DFT results

Calculations on a sheet of GeCr2SiTe6 (space group R3) (3 layers) with r2SCAN+rVV10 yield a max. atomic spin moment ms of 3.138 μ_B.
With DFT (PBEsol), we obtain for a neutral missing bismuth atom (V(Bi)) in sodium hexafluorobismuthate (space group Fm-3m) (calculated in a cell of 32 atoms) a max. atomic spin moment ms of 0.753 μ_B.
Calculations on thortveitite-type Mn2P2O7 (space group C2/m) with DFT (PBEsol) (remark: not the ground state) yield a max. atomic spin moment ms of 4.107 μ_B.
Calculations on a neutral arsenic-on-gallium antisite defect (As(Ga)) (site 1 of 5) in Ga5AlP4As2 (space group P3m1) (calculated in a cell of 36 atoms) with PW91 yield a max. atomic spin moment ms of 0.000 μ_B.
Experiment gives CrTaO4 (alloy, P42/mnm) a shear modulus of 107 GPa and a Young's modulus of 268 GPa. With DFT (PBE), we obtain for CrTaO4 (space group Cmmm) a max. atomic spin moment ms of 2.391 μ_B, a Voigt–Reuss–Hill shear modulus of 102.2 GPa, a Young's modulus (Voigt–Reuss–Hill average) of 264.6 GPa, a Voigt-Reuss-Hill Poisson ratio ν_VRH of 0.295, a polycrystalline longitudinal elastic wave velocity vl of 6.878 km/s and a transverse elastic wave velocity in the polycrystal of 3.710 km/s.
Calculations on a sheet of Na2ReI6 (space group R-3) (1 layer) with DFT (PBE) yield a max. atomic spin moment ms of 2.713 μ_B.
With DFT (PBEsol), we obtain for NaCrO2 (space group C2/m) a max. atomic spin moment ms of 2.312 μ_B.
Calculations on neutral interstitial hydrogen (H(i)) in silica (space group P1) (calculated in a cell of 24 atoms) with DFT (PBEsol) (remark: doubtful) yield a max. atomic spin moment ms of 0.371 μ_B.
Calculations on a neutral missing tellurium atom (V(Te)) in zinc orthotellurate (space group R3) (calculated in a cell of 40 atoms) with DFT (r2SCAN) (remark: doubtful) yield a max. atomic spin moment ms of 0.744 μ_B.
Calculations on a neutral missing selenium atom (V(Se)) (6-fold site) in rhombohedral antimony selenide (space group R-3m) (calculated in a cell of 35 atoms) with vdW-DF-cx yield a max. atomic spin moment ms of 0.000 μ_B.
Calculations on TaV2MoO6 (space group R3) with vdW-DF (remark: doubtful) yield a max. atomic spin moment ms of 1.962 μ_B.
Calculations on Co3ZnF8 (space group P2/m) with LDA+U yield a max. atomic spin moment ms of 2.725 μ_B.
With PBE+U, we obtain for MgCoO2 (space group Pmn21) (remark: not the ground state) a max. atomic spin moment ms of 2.721 μ_B.
With DFT (PBEsol), we obtain for MnPtSb(110) surface (space group F-43m) (6.5 Å slab) a max. atomic spin moment ms of 3.905 μ_B.
Measurements on CrReO4 (C2/m) find an ordered moment of 1.91 μB (for Cr, 2 K, neutron powder diffraction). With DFT (r2SCAN), we obtain for CrReO4 (space group P-43m) a max. atomic spin moment ms of 3.239 μ_B.
Calculations on a freestanding sheet of chromium sulfide bromide with hybrid DFT (HSE06) yield a max. atomic spin moment ms of 3.038 μ_B.
Calculations on α-titanium trichloride with DFT (PBE) yield a max. atomic spin moment ms of 0.809 μ_B.
With DFT (PBEsol), we obtain for TiVW2O10 (space group Pmm2) a max. atomic spin moment ms of 0.522 μ_B.
Calculations on TiVO4 (space group Cm) with revPBE+U yield a max. atomic spin moment ms of 1.041 μ_B.
In the lab, BiFeO3 (R3c) shows an ordered moment of 3.7 μB (perovskite, for Fe, neutron diffraction). Calculations on rhombohedral bismuth ferrite with DFT (PBEsol) yield a max. atomic spin moment ms of 3.611 μ_B.
In experiments on NaCrS2 (R-3m), the ordered moment is 3 μB (O3-type layered, rhombohedral, for Cr, quoted experimental value). Calculations on O3-type sodium chromium disulfide with DFT (PBEsol) yield a max. atomic spin moment ms of 2.703 μ_B.
With revPBE+D3, we obtain for a neutral Zn-on-Si antisite in ZnSiN2 (space group P3m1) (36-atom cell) a max. atomic spin moment ms of 0.000 μ_B.
Calculations on a (010) film of HfVO4 (about 13 Å thick ({110} on the underlying tetragonal axes)) with hybrid DFT (HSE06) yield a max. atomic spin moment ms of 0.819 μ_B.
With LDA+U, we obtain for AgFeMo2O8 (space group P2) (remark: not the ground state) a max. atomic spin moment ms of 4.189 μ_B.
Calculations on CuAl2-type chromium diantimonide(101) surface (4.3 Å slab) with DFT (PBE) yield a max. atomic spin moment ms of 3.715 μ_B.
With DFT (r2SCAN), we obtain for a bromine dopant on a selenium site (Br(Se)) in MoSeTe (space group P-6m2) (1/8 substitution) a max. atomic spin moment ms of 0.465 μ_B.
With DFT (r2SCAN), we obtain for Ni6GaSi (space group P4/mmm) a max. atomic spin moment ms of 0.260 μ_B.
Calculations on a neutral Ge vacancy (site 2 of 2) in Ge3N4 (space group P31c) (28-atom cell) with DFT (r2SCAN) (remark: doubtful) yield a max. atomic spin moment ms of 0.654 μ_B.
Calculations on BaSrLaRuO6 (space group R3) with DFT (r2SCAN) yield a max. atomic spin moment ms of 1.656 μ_B.
Calculations on a hafnium dopant on a niobium site (Hf(Nb)) in Li2NbAsO6 (space group R3) (1/4 substitution) with DFT (PBEsol) yield a max. atomic spin moment ms of 0.092 μ_B.
With DFT (PBEsol), we obtain for copper chromium disulfide(11-20) surface (space group R3m) (6.9 Å slab) a max. atomic spin moment ms of 2.864 μ_B.
With DFT (PBE), we obtain for NiPt3Pd2Au2 (space group Fmm2) a max. atomic spin moment ms of 0.834 μ_B.